Computed values

delafossite copper(I) gallium oxide (R-3m)
functional: hybrid DFT (HSE06)
ΔEf: -1.43 eV per atom

Ca2AlNbO6 (P21/c)
functional: BLYP
lattice parameter a: 5.437 Å
lattice parameter b: 5.521 Å
lattice constant c: 9.438 Å
angle β between lattice vectors a and c: 125.05 deg
experimental value: a = 5.378, b = 5.415 Å (X-ray powder diffraction, on the paper's own axes)